Calculated properties

formula & space group & case & theory & remark & theoretical band gap [eV] & measured \\
\hline
Sn2GeSiO8 & Pm & +1% biaxial strain in the (001) plane & DFT (PBEsol) & - & 1.0 & - \\
zincblende gallium(III) phosphide & - & at 4 GPa & mBJ & - & 2.4 & GaP (zinc blende, F-43m) at ambient pressure: band gap 2.34 eV (10 K) \\
PbAlS2F & P4/mmm & - & GW (G0W0@PBE) & - & 0.6 & - \\
VO2 & Pmc21 & on the lattice of MnO2 & DFT (PBE) & - & 0.0 & unstrained VO2 (monoclinic): band gap 0.7 eV (semiconducting phase below 67 C) \\
tungstic oxide & P$\bar{4}$2$_1$m, tetragonal & - & HSE06@PBE & - & 2.8 & WO3 (P21/c): band gap 2.7 eV (indirect) \\
AgLiSb$_2$F$_{12}$ & R$\bar{3}$m, rhombohedral & - & DFT (PBE) & - & 1.5 & - \\
Mg2GeSiN4 & Pc & +2% uniaxial strain along [100] & HSE06@PBE & - & 4.9 & - \\
ordered Hf$_{0.5}$Ti$_{0.5}$O$_2$ & P2/c, monoclinic & - & HSE06 hybrid DFT & - & 4.8 & Hf0.5Ti0.5O2 (orthorhombic, Pbcn): optical gap 3.42 eV (film, annealed, indirect allowed transition, XPS Hf:Ti 0.38:0.62, optical absorption) \\
boron nitride & - & 2D form, -1.5% biaxial strain in its plane & DFT (PBE) & - & 4.6 & - \\
ordered Sn$_{0.75}$Si$_{0.25}$O$_2$ & P2/m, monoclinic & at 20 GPa & HSE06@PBE & - & 4.4 & - \\
Pb$_2$HfZrO$_6$ & P4/mmm, tetragonal & - & revPBE & - & 2.5 & - \\
BaNi2As2 & I4/mmm & at 20 GPa & PW91 & - & 0.0 & BaNi2As2 (C2/m) at ambient pressure: band gap 0 eV (a metal, no gap) \\
KCdBi & P4/nmm, tetragonal & on the lattice of KMgBi & DFT (PBEsol) & - & 0.0 & - \\
Ga$_3$Al$_5$N$_3$As$_5$ & Cm, monoclinic & +1% biaxial strain in the (100) plane & DFT (PBEsol) & - & 0.0 & - \\
ordered Ga$_{0.75}$Al$_{0.25}$N & P$\bar{4}$3m, cubic & -2% biaxial strain in the (001) plane & PBE0@PBE & - & 4.4 & Ga0.75Al0.25N (alloy): optical gap 4.2 eV (film, nanostructure, 10 K, approximate absorption edge, waveguide layer in GaN quantum dot heterostructure, photoluminescence excitation) \\
Sb$_2$SeTe$_2$ & - & 2D form & HSE06@PBE & doubtful: the step to a band edge, which was taken from another method's bands, may not hold here & 1.2 & - \\
H4MnO2Br2 & C2/m & +1% uniaxial strain along [010] & HSE06 hybrid DFT & not the ground state & 4.5 & - \\
W2MoSi6 & C222 & - & HSE06 hybrid DFT & - & 0.3 & - \\
Al4AsPO3 & P-6m2 & - & DFT (PBE) & - & 0.0 & - \\
Ti$_3$Hf$_3$C$_4$Si$_2$ & P3m1, trigonal & - & r2SCAN meta-GGA & - & 0.0 & - \\
ScGaAl$_2$O$_6$ & Cm, monoclinic & on the lattice of GdGaAl2O6 & DFT (PBEsol) & - & 3.0 & - \\
Ta$_2$VP$_3$ & P$\bar{6}$, hexagonal & - & DFT (PBE) & - & 0.0 & - \\
Ga$_2$AsCl & Pmn2$_1$, orthorhombic & +2.25% shear strain between [001] and [010] & DFT (PBEsol) & - & 0.0 & - \\
ordered In$_{0.5}$Al$_{0.5}$N & P3m1, trigonal & +1.5% biaxial strain in the (0001) plane & HSE06@PBE & - & 1.8 & In0.5Al0.5N (alloy, wurtzite, P63mc): optical gap 2.56 eV (film, sputtered on sapphire, degenerate n-type 10^20-10^21 cm-3, Burstein-Moss shifted) \\
Ba$_2$TiSnO$_6$ & P4/mmm, tetragonal & +2% biaxial strain in the (001) plane, other dimensions held & r2SCANh & - & 2.9 & - \\
Sc2SSe2 & - & sheet & HSEsol & - & 2.1 & - \\
InTaN$_2$O & C2/m, monoclinic & at 12 GPa & DFT (PBEsol) & - & 0.6 & - \\
ordered Hf$_{0.5}$Zr$_{0.5}$O$_2$ & P$\bar{4}$m2, tetragonal & - & revPBE & - & 4.3 & - \\
CsPbClI$_2$ & P4/mmm, tetragonal & - & HSE06@PBE & - & 2.0 & - \\
ZrTi$_6$N$_7$ & C2/m, monoclinic & +0.8% biaxial strain in the (001) plane & optB88-vdW & - & 0.0 & - \\
zincblende cadmium(II) selenide & - & - & r2SCAN meta-GGA & - & 1.0 & band gap 1.7 eV (sphalerite, 300 K, direct) \\
Sr2TiMoO6 & I4/m, #87 & -1.5% uniaxial strain along [100] & DFT (PBE) & - & 0.0 & - \\